{"compound": "VCrN", "space_group": "P-31m", "system": "(2,2) superlattice", "method": "PBEsol", "B0 [GPa]": 303}
{"compound": "V4AlInC2", "space_group": "P-3m1", "system": "2 + 2 superlattice", "method": "PET-MAD-S 1.6 (machine-learned potential)", "B0 [GPa]": 147}
{"compound": "B2 MoW", "system": "(1,1) superlattice", "method": "WC", "B0 [GPa]": 308}
{"compound": "Sr2MgZnP2F2", "space_group": "P21/m", "system": "(2,2) superlattice", "method": "PET-MAD-S 1.6+D3(BJ) (machine-learned potential)", "B0 [GPa]": 64}
{"compound": "Mg2PtCu3", "space_group": "R-3m", "method": "MACE-MPA-0 (machine-learned potential)", "B0 [GPa]": 106}
{"compound": "BaCuAs", "space_group": "Cmcm", "method": "PET-MAD-S 1.6 (machine-learned potential)", "B0 [GPa]": 42}
{"compound": "wurtzite MgS", "space_group": "P63mc", "method": "HISS", "B0 [GPa]": 62, "lab value": "MgS (Fm-3m): bulk modulus 78.9 GPa (powder, high-pressure equation of state)"}
{"compound": "AgInSTe", "space_group": "R3m", "method": "MACE-MPA-0 (machine-learned potential)", "B0 [GPa]": 43}
{"compound": "TaMoRh2", "space_group": "P4/mmm", "system": "1 + 1 superlattice", "method": "SevenNet-l3i5 (machine-learned potential)", "B0 [GPa]": 276}
{"compound": "Mn2Co2SiGe", "space_group": "P-6m2", "system": "1 + 1 superlattice", "method": "PBEsol", "B0 [GPa]": 206}
{"compound": "Sc4Au2TlCd", "space_group": "P4/mmm", "system": "1 + 1 superlattice", "method": "PBEsol", "B0 [GPa]": 89}
{"compound": "B2 NiMn", "space_group": "Pm-3m", "method": "PBEsol", "B0 [GPa]": 178}
{"compound": "TiNbW2C3", "space_group": "P2/m", "system": "(2,2) superlattice", "method": "PET-MAD-S 1.6 (machine-learned potential)", "B0 [GPa]": 265}
{"compound": "Sc2VPO8", "space_group": "I-4m2", "system": "(1,1) superlattice", "method": "CHGNet 0.3.0 (machine-learned potential)", "B0 [GPa]": 159}
{"compound": "WRh2", "space_group": "Cmcm", "method": "SevenNet-0 (machine-learned potential)", "B0 [GPa]": 300}
{"compound": "Cu2AlGaO4", "space_group": "P-3m1", "system": "1 + 1 superlattice", "method": "MACE-MPA-0 (machine-learned potential)", "B0 [GPa]": 151}
{"compound": "Ca2SiGeO6", "space_group": "Fm-3m", "system": "(1,1) superlattice", "method": "MACE-MPA-0 (machine-learned potential)", "B0 [GPa]": 179}
{"compound": "Ba2Pt2InSnGe4", "space_group": "P4mm", "system": "(1,1) superlattice", "method": "PBEsol", "B0 [GPa]": 80}
{"compound": "Sr2Li2BiSbTe6", "space_group": "P-1", "system": "(2,2) superlattice", "method": "PET-OMAD-S (machine-learned potential)", "B0 [GPa]": 31}
{"compound": "FeCo4ZnGa2", "space_group": "P4/mmm", "method": "PBEsol", "B0 [GPa]": 206}
{"compound": "rock-salt InSb", "method": "r2SCAN", "B0 [GPa]": 55, "lab value": "InSb (zincblende, F-43m): bulk modulus 47 GPa"}
{"compound": "Y2Si3Ge3", "space_group": "C2/m", "system": "2 + 2 superlattice", "method": "MACE-MPA-0 (machine-learned potential)", "B0 [GPa]": 67}
{"compound": "Ca2Pb2AsP", "space_group": "P4mm", "method": "PBEsol", "B0 [GPa]": 43}
{"compound": "Sc2SeSF2", "space_group": "Pmm2", "system": "3 + 3 superlattice", "method": "PET-MAD-S 1.6 (machine-learned potential)", "B0 [GPa]": 109}